SCAN0 run on YInO3 [P63cm] finished: calculated max. energy gap near E_F = 4.554 eV, calculated E_gap (HOMO-LUMO) = 4.554 eV; vs experiment: band gap = 3.8 eV (powder, diffuse reflectance edge)
HSE run on MgTiF6 [R-3, no. 148], Sb replacing Ti (Sb_{Ti}), 1 of 4 replaced finished: calculated max. energy gap near E_F = 4.394 eV, calculated E_gap (HOMO-LUMO) = 1.633 eV, net spin magnetic moment per cell = 1 μB, maximum spin magnetic moment on a single atom = 0.252 μB